Simulation summary

Formula	Space group	Case	measured	Functional	Remark	Result
InAlSb₂ (indium aluminum antimonide)	R3m, #160	(112̄0)-oriented surface, 4.5 Å slab	-	GGA-PBE	-	ionization potential 4.9 eV
CdMgW2O8	P2	-	-	GGA-PBE	-	cell length a 4.898 Å; unit-cell edge length b 5.885 Å; unit-cell parameter c 5.056 Å; density 7.208 g/cc; average nearest-neighbour interatomic distance 1.902 Å; β (conventional cell) 91.13 °
PbSiCTe	-	isolated sheet	-	SCAN	doubtful	CBM depth below vacuum 3.7 eV
Sn₂Sb₂Se₅ (010) surface	Cm, #8	8.9 Å slab	-	GGA-PBE	-	CBM depth below vacuum 4.5 eV
2H-SiC	P63mc	(10-10) surface, 16.0 Å film, hydrogen-capped	-	GGA-PBEsol	-	E_surf with the bulk solid and H₂ molecules as reference states -0.002 J/m^2
Hf₄CN₃	Pm3̄m, #221	neutral carbon monovacancy, 32-atom supercell, referenced to the pure elements	-	GGA-PBEsol	doubtful: it includes the strain energy of another functional's geometry	E_form 1.8 eV
MgZnO₂ (magnesium zinc oxide)	R3̄m, #166	neutral zinc-on-magnesium antisite, 28-atom supercell, referenced to the pure elements	-	PBE+D3(BJ)	-	E_form 2.8 eV
Ba-122 (BaFe₂As₂)	-	(101)-oriented surface, 11.4 Å slab	BaFe2As2 (122-type iron arsenide, I4/mmm): work function = 1.8 eV ((001) face, photoemission spectroscopy)	r²SCAN+rVV10	doubtful	vacuum work function 4.2 eV
Ir-Co-Ru compound IrCo₃Ru₂	P3̄m1, #164	-	-	GGA-PBEsol	-	net magnetic moment μ 0.8 μB per atom
TiSn₃O₈ (titanium tin oxide)	Cmmm, #65	neutral interstitial hydrogen atom, 24-atom supercell, referenced to the pure elements	-	MACE-MPA-0 (machine-learned potential)	-	E_form -0.3 eV
Cr2MoS6	C2/m	-	-	rev-vdW-DF2	-	net magnetic moment μ 0.3 μB per atom
rocksalt TaC (001) surface	-	11.1 Å slab	-	MS2	-	N(E) within ~0.2 eV of E_F 0.314 states/eV per atom